LAK run on wilkmanite (Ni3Se4) (space group C2/m), +3% biaxial strain in the (010) plane finished: N(E) within ~0.2 eV of E_F = 0.604 states/eV per atom
DFT-LDA run on zinc blende ZnSe (space group No. 216) finished: Voigt-Reuss-Hill Poisson ratio ν_VRH = 0.309, polycrystalline P-wave velocity = 4.528 km/s, isotropic aggregate V_S = 2.381 km/s, Debye characteristic temperature from elastic data = 285.0 K [experiment: Poisson's ratio = 0.28 (zinc blende), longitudinal speed of sound = 4.58 km/s, transverse speed of sound = 2.46 km/s, Debye temperature = 273 K (from elastic constants, from measured elastic constants)]
MS2 run on NbN (space group Fm-3m) finished: N(E) within ~0.2 eV of E_F = 0.413 states/eV per atom, avg. Fermi velocity v_F = 9.226 10⁵ m/s
GGA-PBE run on Co3GeIrSi3 (space group No. 146), under 7.5 GPa (remark: without LO-TO splitting) finished: maximum zone-center phonon frequency (no LO-TO splitting) = 414 cm⁻¹